Calculated properties

When Mn2CoH4Cl in No. 107 is calculated with r2SCAN+rVV10, the largest atomic moment is 3.68 μB, the magnetisation is 0.00 T and the lead of parallel spins over the best other order is -8.5 meV per magnetic atom. When Ni2O3 in R-3 is calculated with r2SCAN+U, the largest atomic moment is 1.55 μB, the magnetisation is 0.51 T and the lead of parallel spins over the best other order is 3.9 meV per magnetic atom. In the lab, MnWO4 (wolframite, monoclinic P2/c) shows an ordered moment of 4.5 μB (for Mn, 9 K, neutron diffraction). When MnWO4 in F-43m is calculated with PBE, the largest atomic moment is 3.83 μB, the magnetisation is 0.00 T and the lead of parallel spins over the best other order is -27.2 meV per magnetic atom. Measurements on Pd2MnSb (Fm-3m) find an ordered moment of 4.4 μB (for Mn, magnetic and neutron diffraction study) and a net moment of 1.1 μB/atom. We ran r2SCAN on Heusler Pd2MnSb and found that its largest atomic moment is 4.26 μB, its magnetisation is 0.78 T, its size of the spin polarisation at Fermi level is 8 % and its lead of parallel spins over the best other order is 26 meV per magnetic atom.